Calculated properties

When the (11-20) facet of AsGaInP in P3m1, #156 (8.1 Å thick film) is calculated with HSE06+D3(BJ), the computed smallest direct gap is 2.191 eV.
We ran PBE on O₈ScTa₂Y in P2, #3 (remark: doubtful: it includes the strain energy of another functional's geometry) and found that its formation energy is -3.17 eV per atom.
When the (11-20) facet of wurtzite cadmium sulfide in P6₃mc, #186 (4.1 Å thick film) is calculated with PBEsol, the electron affinity is 3.81 eV. In the lab, CdS (P63mc) shows an electron affinity of 4.8 eV (single crystal, photoemission).
When titanium aluminide (TiAl) in Amm2, #38 is calculated with PBE (remark: doubtful: the cell and its end members may not have kept one structure), the energy of mixing from Ti and Al in the P63/mmc structure is -282.9 meV/atom.
When As₂BeSn in R3m, #160 is calculated with LDA, the formation energy is -0.09 eV per atom.
We ran PBEsol on a neutral missing P atom (site 2 of 3) in a sheet of AsP (calculated in a cell of 36 atoms) (remark: doubtful) and found that its work function is 4.69 eV.
When an isolated sheet of Bi₂InSbTe₆ in Pm, #6 (thickness 1 layer) is calculated with MACE-MPA-0+D3(BJ) (machine-learned potential), the formation energy is -0.12 eV per atom.
We ran PBE on the (101) facet of Si₂Sn in I4₁/amd, #141 (d_slab = 8.0 Å, hydrogen termination) and found that its electron affinity is 3.71 eV.
When an isolated sheet of BiGeInTe₄ in R3m, #160 (thickness 1 layer) is calculated with optB88-vdW, the cleavage energy is 0.39 J/m².
When the (100) facet of orthorhombic nickel germanide (13.3 Å thick film) is calculated with PBE, the work function is 4.42 eV.
We ran r2SCAN on MgO₅SnTi in Cmc2₁, #36 and found that its electron effective mass is 1.45 electron masses.
When VW₂ in Fmmm, #69 is calculated with PBEsol, the density of states within about 0.2 eV of the Fermi level is 0.545 states/eV per atom and the mean Fermi velocity is 6.390 10⁵ m/s.
When the (11-20) facet of As₂GaIn₂Sb in P3m1, #156 (4.4 Å thick film) is calculated with LDA, the electron affinity is 4.03 eV.
We ran PBE on AlN₄Sc₂Y in P2/m, #10 and found that its hole mass (harmonic mean over directions) is 0.333 m_e.
When SSb₂SeTe in P2/m, #10 is calculated with r2SCAN+rVV10, the highest zone-centre vibration of the computed cell is 239.7 cm⁻¹ and the energy of mixing from Sb2Se2Te and Sb2S2Te in the R-3m structure is 0.281 meV/atom.
We ran PBE on the (001) surface of MnFeGe2 in P21 (4.7 Å film) and found that its work function is 4.48 eV.